DFT results

Within HSE06, AgScSe2 (R-3m) is found to have a calculated lowest direct bandgap of 2.16 eV.

NaCuSnSe2 (sodium copper tin selenide) (P4/nmm) was studied in HSE06, where its calculated lowest direct bandgap equals 0.68 eV, its volumetric mass density equals 5.31 g/cm³ and its energy relative to competing phases equals 37 meV atom⁻¹.

NaLaMgSb2 (P21/m) was studied in HSE06, where its calculated lowest direct bandgap equals 1.17 eV.

Mo1 O6 Sb1 Y1 (P-42_1m) was studied in HSE06, where its calculated lowest direct bandgap equals 3.84 eV.

Na2ZnGeO4 (Pc) was studied in HSE06, where its calculated lowest direct bandgap equals 4.62 eV.

double perovskite Rb2AgSbCl6 was studied in HSEsol, where its calculated lowest direct bandgap equals 3.18 eV, its volumetric mass density equals 3.49 g/cm³ and its energy relative to competing phases equals 14 meV atom⁻¹.

Within HSE06, cubic cesium cadmium tribromide is found to have a calculated lowest direct bandgap of 2.33 eV. In the lab, CsCdBr3 (P63/mmc) shows an optical gap of 4.1 eV (experimental value quoted from earlier work).

3R-WS2 (R3m) was studied in r2SCAN+D4, where its calculated lowest direct bandgap equals 1.96 eV. Experiment gives it a smallest direct gap of 2.06 eV (3R, 77 K, A exciton transition energy, exciton binding not added).